Computed values

According to r2SCAN meta-GGA, the Mn_Mo defect in Mg2Mo3O8 in P63mc (substituted fraction x = 1/6) (remark: doubtful: this method may have relaxed the cell to another structure than the given one) has a unit-cell edge length a of 5.758 Å, a cell parameter along the c axis of 10.16 Å, an average distance from the impurity site to the 6 nearest atoms of 1.944 Å and a ΔV_atom/V_atom of -1.778 %. At the r2SCAN+D3(BJ) level, ordered Zr0.75Ti0.25Te2 in C2/m shows a unit-cell edge length a of 27.60 Å, a cell length b of 3.934 Å and a cell parameter along the c axis of 6.799 Å. According to DFT (PBEsol), Ruddlesden-Popper Sr2TiO4 in I4/mmm has a unit-cell edge length a of 3.876 Å, a cell parameter along the c axis of 12.52 Å, a mass per unit volume of 5.069 g/cm3, an average nearest-neighbor distance ⟨d_NN⟩ of 2.100 Å and a minimum distance between any two atoms of 1.938 Å. When it is measured, a = 3.884, c = 12.589 Å (295 K, powder XRD) and the density is 4.7 g/cm³. At the r2SCAN meta-GGA level, the Bi_Mn defect in hexagonal MnCoGe (substituted fraction x = 1/12) shows a unit-cell edge length a of 4.056 Å, a cell parameter along the c axis of 5.655 Å and a ΔV_atom/V_atom of 5.579 %.